Calculated properties

MoN [P6_3/mmc, No. 194], under biaxial strain of -1% in the (11-20) plane by CHGNet 0.3.0 (machine-learned potential) -> volume 10.2 Å³ per atom [experiment: unstrained MoN (P63mc): volume 10.01 Å³/atom (diffraction)]
TaCd2N3 [C2/m, No. 12], under uniaxial strain of +2.4% in the [100] direction by HSE06 hybrid DFT (remark: doubtful) -> mean electron effective mass 0.33 electron masses
Ba2ZrS2Te2 [I4/mmm], -1.5% uniaxial strain along [001] by mBEEF -> volume 32.0 Å³ per atom
PF3 [Ama2], +1.5% biaxial strain in the (100) plane, other dimensions held by LC-ωPBE -> theoretical band gap 13.14 eV
PbGaPt2Ca [P4/nmm, No. 129] by r2SCAN meta-GGA -> lattice constant a 4.218 Å, lattice constant c 11.87 Å, density 11.12 g/cm³, mean distance to the nearest neighbour 2.755 Å, shortest distance from Ga to its first shell of neighbours 2.539 Å, longest distance from Ga to its first shell of neighbours 2.539 Å
FeCo3 [P6_3/mmc, No. 194] by PET-OMat-S (machine-learned potential) -> bulk modulus 141 GPa
In2PdNi [Pmm2, No. 25], under biaxial strain of -1% in the (001) plane by GAM -> density of states within about 0.4 eV of the Fermi level 0.428 states/eV per atom, energy relative to the unstrained cell 2.538 meV/atom, mean in-plane stress, positive in tension -2.241 GPa
Sn5Si4C3 [Pm, No. 6], using the Ge5Si4C3 cell parameters by r2SCAN meta-GGA (remark: doubtful: the result may have an error that comes from the set-up or the analysis) -> mean distance from the Sn site to its first shell of neighbours 2.241 Å
AgCuTi [P6/mmm, No. 191] by DFT (PBEsol) -> density of states within about 0.4 eV of the Fermi level 0.741 states/eV per atom
CdPb3Se4 [Amm2, No. 38] by r²SCAN+rVV10 -> lattice constant a 8.687 Å, lattice constant b 4.160 Å, lattice constant c 12.17 Å, density 7.930 g/cm³, mean distance to the nearest neighbour 2.807 Å, shortest distance from Se to its first shell of neighbours 2.674 Å
Mo7Cr [P4/mmm, No. 123] by PET-OMat-S (machine-learned potential) -> formation energy 0.04 eV per atom
HFeOSe [Pm, No. 6], under biaxial strain of -1% in the (010) plane by r2SCAN meta-GGA -> volume 13.7 Å³ per atom
GaZnV [P6_3/mmc, No. 194], at 3 GPa by r2SCAN meta-GGA -> density of states within about 0.2 eV of the Fermi level 0.561 states/eV per atom, spin polarisation near the Fermi level 11.51 %, largest spin moment on one atom 1.525 μB
Ag2Hg5V [I4/mmm, No. 139] by r2SCAN meta-GGA -> density of states within about 0.2 eV of the Fermi level 0.338 states/eV per atom, spin polarisation near the Fermi level -3.50 %, largest spin moment on one atom 3.095 μB
In5Co4Fe [P4/mmm, No. 123] by r2SCAN meta-GGA (remark: doubtful) -> formation energy 0.19 eV per atom
GaCr2 [I4/mcm, No. 140] by WC -> volume 12.9 Å³ per atom
WRu2Al8 [C2/m] by PET-MAD-S 1.6 (machine-learned potential) -> bulk modulus 144 GPa
post-perovskite Fe2O3 by DFT-LDA -> net magnetic moment 1.41 μB per atom [experiment: Fe2O3 (maghemite (γ)): saturation moment per atom 0.472 μB (0 K)]
CrRbTe2O8 [P-3, No. 147] by HSE06 hybrid DFT -> theoretical band gap 3.39 eV
HfSiSe [P4/nmm, No. 129] by r2SCAN meta-GGA -> lowest optical phonon at the zone centre (negative if imaginary) 93.69 cm⁻¹
Zn2CdSeTe2 [P3m1, No. 156], under uniaxial strain of +1.5% in the [11-20] direction by WC (remark: doubtful: the gap is so narrow that the bands may be crossed or inverted) -> theoretical band gap 0.06 eV
NiPtF2 [R-3m, No. 166], under biaxial strain of +3.6% in the (0001) plane by DFT-LDA -> density of states within about 0.2 eV of the Fermi level 1.012 states/eV per atom, mean Fermi velocity 2.048 10⁵ m/s, spin polarisation near the Fermi level 11.76 %, largest spin moment on one atom 1.579 μB
V2LaB2 [I4/mmm, No. 139] by SCAN (remark: doubtful: it includes the strain energy of another functional's geometry) -> formation energy -0.18 eV per atom
ZnNiCo2Lu4 [R-3m, No. 166] by SevenNet-l3i5 (machine-learned potential) -> lowest optical phonon at the zone centre (negative if imaginary) 59.21 cm⁻¹
C24H12B2N4S4 [P-1, No. 2], at 2 GPa by rVV10 -> lowest optical phonon at the zone centre (negative if imaginary) 42.71 cm⁻¹
Ga6AlN3Sb4 [Imm2] by PET-OMAD-S (machine-learned potential) -> bulk modulus 81 GPa
WSb2 [I4/mcm, No. 140] by PET-OMAD-S (machine-learned potential) -> energy relative to the Pnnm structure -42.15 meV/atom
MnLa2BaS5 [I4/mcm, No. 140], ferromagnetic order by r2SCAN meta-GGA -> formation energy -2.23 eV per atom
MnZnGe [P4/nmm, No. 129], using the MgMnGe cell parameters by r2SCAN meta-GGA -> density of states within about 0.2 eV of the Fermi level 0.484 states/eV per atom, spin polarisation near the Fermi level -32.47 %, largest spin moment on one atom 3.709 μB
ordered Zn0.2Hg0.8Se0.4Te0.6 [I-4m2, No. 119] by SG4 -> bulk modulus 46 GPa
AuRuMn2Sb2 [P-4m2, No. 115], under uniaxial strain of +1% in the [110] direction by PET-OMat-S (machine-learned potential) -> energy relative to the unstrained cell 0.416 meV/atom, uniaxial stress, positive in tension 0.662 GPa
CdZnTe2 [Pmm2] by PET-OMat-S (machine-learned potential) -> energy relative to the I-42d order 6.604 meV/atom